According to DFT-LDA, HfZr3S2Se6 (Pm) (+3% uniaxial strain along [010], other dimensions held) has a computed direct gap E_g,dir of 0.338 eV.
At the DFT (r2SCAN) level, hexagonal Co₃Pd (P-6m2) shows a net magnetic moment μ of 1.46 Bohr magnetons per atom.
At the DFT (PBE) level, tetragonal BaMnAsBi (I4/mmm) shows a ΔE_f of -0.61 eV per atom.
At the DFT (r2SCAN) level, rhombohedral RbLiTa₂O₆ (R32) (remark: doubtful) shows a hole effective mass (harmonic mean over directions) of 1.857 m0.
According to r2SCAN+D3(BJ), 6H-SiC (P63mc) (remark: doubtful: it includes the strain energy of another functional's geometry) has a relative energy vs. the P3m1 polymorph of -0.06 meV atom⁻¹.
According to DFT-LDA, cubic In₄SbP₃ (P-43m) (ε_biax = +1.6% in the (001) plane) has a ΔE vs. the undeformed cell of 3.224 meV atom⁻¹ and an average in-plane normal stress (+ tensile, − compressive) of 1.232 GPa.
According to DFT (PBEsol), monoclinic VSiC₂ (Pm) has a density of electronic states g(E) within roughly 0.4 eV on either side of the Fermi level of 0.299 states/eV per atom.
At the PET-OMAD-S (machine-learned potential) level, tetragonal Cu₂ZnO₄ (I4₁/a) (ε_biax = -1% in the (110) plane) shows an average volume per atom of 10.1 A^3/atom.
According to revPBE, NiAs-type magnesium telluride (ε_biax = +2% in the (10-10) plane) has a hole effective mass (harmonic mean over directions) of 0.311 m0, a ΔE vs. the undeformed cell of 5.219 meV atom⁻¹ and an average in-plane normal stress (+ tensile, − compressive) of 1.485 GPa.
At the MACE-MPA-0+D3(BJ) (machine-learned potential) level, monoclinic diarsenic triselenide (As₂Se₃) (C2/m) (ε_biax = +4.5% in the (100) plane) shows an average volume per atom of 25.7 A^3/atom. When unstrained As2Se3 (C2/m) is measured, the volume is 23.13 Å³/atom (diffraction).
At the optB86b-vdW level, orthorhombic Sn₃SiO₈ (Pmm2) (remark: doubtful: it includes the strain energy of another functional's geometry) shows a ΔE_f of -2.04 eV per atom.
According to DFT (PBEsol), tetragonal ScPb₂NbO₆ (P4/mmm) (remark: doubtful) has an electron band mass of 0.43 m0.
According to AM05, FeNiO2 (P3m1) has a density of electronic states g(E) within roughly 0.4 eV on either side of the Fermi level of 1.015 states/eV per atom, a spin polarization near the Fermi level of -65.53 % and a maximum spin magnetic moment on a single atom of 3.674 μB.
According to HSE06@PBE, Ga4AlAs5 (Imm2) (-1.5% uniaxial strain along [100]) has a computed electronic band gap of 1.44 eV. Experiment gives Al0.2Ga0.8As (alloy, F-43m) a band gap of 1.7 eV (film, host layers of quantum well solar cell).
According to PW91, hexagonal Ti₆BSi₂ (P-62m) has a N(E_F) of 0.607 states/eV per atom.
According to DFT (PBE), Co2NiCu (Pmm2) (-3.6% biaxial strain in the (001) plane) has a density of electronic states g(E) within roughly 0.2 eV on either side of the Fermi level of 1.005 states/eV per atom, an average Fermi velocity of 2.589 10⁵ m/s, a spin polarization near the Fermi level of -67.70 % and a maximum spin magnetic moment on a single atom of 1.619 μB.